ZnIn2SnO6 [R3]; HSE06; calculated smallest direct band-gap energy Eg,dir 3.00 eV
BaGa₂Se₄ [Cccm]; HSE06; calculated smallest direct band-gap energy Eg,dir 2.92 eV; calculated band gap including spin-orbit coupling 2.66 eV
AgZn₂GaS₄ [I4̄2m]; r2SCAN; calculated smallest direct band-gap energy Eg,dir 2.04 eV
LiSbTeO₆ [R3]; HSE06; calculated smallest direct band-gap energy Eg,dir 3.24 eV; calculated band gap including spin-orbit coupling 3.22 eV
tetradymite-type Sb₂Te₂Se [R3̄m]; HSE06; calculated smallest direct band-gap energy Eg,dir 0.77 eV; calculated band gap including spin-orbit coupling 0.48 eV [measured: band gap = 0.34 eV (296 K, optical transmission)]
Ag₂AlBSe₄ [I4̄]; HSE06; calculated smallest direct band-gap energy Eg,dir 2.40 eV; calculated band gap including spin-orbit coupling 2.35 eV
BiInO₄ [P2/c]; HSE06; calculated smallest direct band-gap energy Eg,dir 1.28 eV; calculated band gap including spin-orbit coupling 1.31 eV; D_calc 8.30 g/cc; E_hull (compound itself excluded from the hull) 59 meV per atom
Ba₃Sb₂O₆ [P1̄]; HSE06; calculated smallest direct band-gap energy Eg,dir 3.91 eV; calculated band gap including spin-orbit coupling 3.87 eV; D_calc 5.52 g/cc; E_hull (compound itself excluded from the hull) -27 meV per atom
LaZrSbO6 [P312]; HSE06; calculated smallest direct band-gap energy Eg,dir 5.08 eV
wurtzite ZnO [P63mc]; B3LYP; calculated smallest direct band-gap energy Eg,dir 2.78 eV; D_calc 5.51 g/cc; E_hull (compound itself excluded from the hull) -1030 meV per atom [measured: band gap = 3.2 eV (wurtzite), density = 5.6 g/cm³ (pigment)]
BaSr2O3 [P-3m1]; HSE06; calculated smallest direct band-gap energy Eg,dir 4.15 eV
Ho₃RhO₆ [R3̄]; HSE06 (remark: 4f levels left out); calculated smallest direct band-gap energy Eg,dir 3.86 eV
Mo₂O₃ [R3̄c]; r2SCAN+U+rVV10; calculated smallest direct band-gap energy Eg,dir 3.42 eV
CdSc2Se4 [Fd-3m]; HSE06; calculated smallest direct band-gap energy Eg,dir 1.37 eV; calculated band gap including spin-orbit coupling 1.21 eV; D_calc 4.80 g/cc; E_hull (compound itself excluded from the hull) -5 meV per atom
OI-HfO₂; HSE06; calculated smallest direct band-gap energy Eg,dir 6.13 eV [measured: HfO2 (phase not stated): smallest direct gap = 5.9 eV]
AlNbO₃ [R3̄]; HSE06; calculated smallest direct band-gap energy Eg,dir 0.82 eV
Sr2CoSi2O7 [P-421m]; r2SCANh; calculated smallest direct band-gap energy Eg,dir 3.87 eV; calculated band gap including spin-orbit coupling 3.79 eV; D_calc 4.04 g/cc; E_hull (compound itself excluded from the hull) -15 meV per atom
Ag₂CdGeS₄ [Pc]; HSE06; calculated smallest direct band-gap energy Eg,dir 2.05 eV; D_calc 4.70 g/cc [measured: Ag2CdGeS4 (orthorhombic): density = 4.827 g/cm³ (calculated from X-ray cell); Ag2CdGeS4 (Pna21): band gap = 2.32 eV (UV/vis/NIR diffuse reflectance)]
Al₈SiO₁₄ [Pmc2₁]; HSE06; calculated smallest direct band-gap energy Eg,dir 5.12 eV
Cu₂ZnSiTe₂S₂ [Fmm2]; HSE06; calculated smallest direct band-gap energy Eg,dir 0.96 eV; calculated band gap including spin-orbit coupling 0.95 eV
Bi₂Sn₂Se₅ [P3̄m1]; HSE06; calculated smallest direct band-gap energy Eg,dir 0.41 eV
chalcopyrite CuGaTe₂; HSE06; calculated smallest direct band-gap energy Eg,dir 1.33 eV; calculated band gap including spin-orbit coupling 1.09 eV; D_calc 5.83 g/cc; E_hull (compound itself excluded from the hull) -73 meV per atom [measured: band gap = 1.23 eV (chalcopyrite), density = 5.99 g/cm³ (chalcopyrite)]
SmInS₃ [R3c]; HSE06 (remark: 4f levels left out); calculated smallest direct band-gap energy Eg,dir 2.61 eV; calculated band gap including spin-orbit coupling 2.55 eV
MgSe₂O₅ [Pbcn]; HSE06; calculated smallest direct band-gap energy Eg,dir 4.40 eV; calculated band gap including spin-orbit coupling 4.39 eV